DFT results

compound  symmetry  case  measured  method  remark  result
BiAsTe2S  P2/m  -  -  HSE06+D3(BJ)  -  atomic volume 26.8 Å³ per atom
LiCuH  P4/mmm  -  -  DFT (PBEsol)  -  lowest zone-centre optic mode frequency (negative when imaginary) 249.4 cm⁻¹
monoclinic ordered Sr2Cd0.5Hg0.5PAs  Pm  -  -  r2SCAN meta-GGA  -  formation energy from the elements -1.01 eV per atom
cubic ZrRhAs  F-43m  -  -  r2SCAN+D3(BJ)-ATM  -  average high-frequency dielectric constant 15.30; zero-frequency electronic refractive index (directional average) 3.912; birefringence n_∥ − n_⊥ relative to the optic axis 0.000
rhombohedral ordered Ge0.5Si0.5C  R3m  -  -  PBEsol0  -  calculated E_g 1.77 eV
orthorhombic ordered W0.5Mo0.5Al  Pmmm  -  -  HSE06 hybrid DFT  doubtful: it includes the strain energy of another functional's geometry  formation energy from the elements 0.02 eV per atom
Rb2PdH6  Fm-3m  -  -  PET-OMat-S+D3(BJ) (machine-learned potential)  -  incompressibility 16 GPa
Li2CdSnBr6  R3  -  -  PET-MAD-S 1.6 (machine-learned potential)  -  lowest zone-centre optic mode frequency (negative when imaginary) 50.85 cm⁻¹
monoclinic RbAgZnS2  C2/c  -  RbAgZnS2 (alloy, I4/mmm): band gap = 2.05 eV (UV-vis diffuse reflectance)  HSE06 hybrid DFT  -  calculated E_g 2.20 eV
tetragonal Ag2SI4  I4/m  -  -  optB88-vdW  -  directionally averaged hole effective mass (harmonic mean) 1.213 m₀; Voigt–Reuss–Hill shear modulus 7.87 GPa; VRH-averaged elastic modulus E 20.39 GPa; second-order elastic constant C11 31.90 GPa; second-order elastic constant C12 6.47 GPa
trigonal Cd2ZnSe2Te  P3m1  -  -  r2SCAN meta-GGA  -  a-axis lattice constant 4.334 Å; cell length c 10.60 Å; crystallographic density D_x 5.544 g/cm3; nearest-neighbor distance averaged over all atoms 2.587 Å
tetragonal Al6P2As3Sb  P-4m2  -  -  GFN1-xTB (tight binding)  -  atomic volume 22.1 Å³ per atom
HfZr3W4N4  I4mm  -  -  r2SCAN meta-GGA  without LO-TO splitting  highest-frequency Γ mode without LO–TO splitting 574 cm⁻¹
monoclinic ordered K0.25Na0.25Li0.5BeP  C2/m  -  -  r2SCAN meta-GGA  -  ε(0) 12.9
hexagonal CuZn2Ge  P63/mmc  on the lattice of IrZn2Ge  -  LDA+SOC  -  D(E) averaged from about 0.2 eV below to about 0.2 eV above E_F 0.312 states/eV per atom
CsCd4P3  P4/mmm  -  -  r2SCAN meta-GGA  -  formation energy from the elements -0.28 eV per atom
tetragonal Ag2AuTlTiTe4  P-42m  -  -  mBEEF  doubtful  directionally averaged hole effective mass (harmonic mean) 0.427 m₀
SrMgPt2Ga4  Amm2  -  -  TPSS  doubtful: it includes the strain energy of another functional's geometry  formation energy from the elements -0.61 eV per atom
trigonal La3SeS2  P-3m1  -  -  GAM  -  formation energy from the elements -1.71 eV per atom
tetragonal Hf5Pt3  P-4m2  -  -  PET-MAD-S 1.6 (machine-learned potential)  -  atomic volume 18.5 Å³ per atom
Ti4ZrN4  I4/m  -  -  GFN1-xTB (tight binding)  without LO-TO splitting  highest-frequency Γ mode without LO–TO splitting 478 cm⁻¹
tetragonal V5MoNi2  P-4m2  -  -  DFT (PBEsol)  -  atomic volume 12.6 Å³ per atom
rhombohedral InBiTe2  R3m  -  -  r2SCAN meta-GGA  -  effective mass of electrons 0.23 m₀
hexagonal Al4Pt2GaSi  P-6m2  -  -  r2SCAN+rVV10+SOC  -  calculated E_g 0.00 eV
orthorhombic HgSO4  Pmn21  -  -  DFT (PBEsol)  -  lowest zone-centre optic mode frequency (negative when imaginary) 38.49 cm⁻¹
tetragonal YScIn2N4  P4/mmm  -  -  PET-OMAD-S (machine-learned potential)  -  lowest zone-centre optic mode frequency (negative when imaginary) -84.05 cm⁻¹
cubic Ba2MnTeO6  Fm-3m  -  volume = 13.91 Å³/atom (diffraction)  HSE12  not the ground state  atomic volume 13.8 Å³ per atom
YGaCO  R-3m  -1.5% uniaxial strain along [1-100]  -  r2SCAN meta-GGA  -  E_strained − E_unstrained 2.651 meV atom⁻¹; axial stress under uniaxial loading (tensile positive) -4.170 GPa
BaCa2Br6  P-31m  -  -  PET-MAD-S 1.6 (machine-learned potential)  -  atomic volume 36.9 Å³ per atom
orthorhombic La2AgAu3Si4  C222  -  -  PET-OMat-S (machine-learned potential)  -  incompressibility 105 GPa
tetragonal Ti3Zn2Ga  P4/mmm  +1.5% biaxial strain in the (001) plane  -  r2SCAN meta-GGA  -  atomic volume 15.4 Å³ per atom
tetragonal Sc2NbZn  P4/mmm  -1.2% biaxial strain in the (100) plane  -  DFT (PBEsol)  -  lowest zone-centre optic mode frequency (negative when imaginary) 119.3 cm⁻¹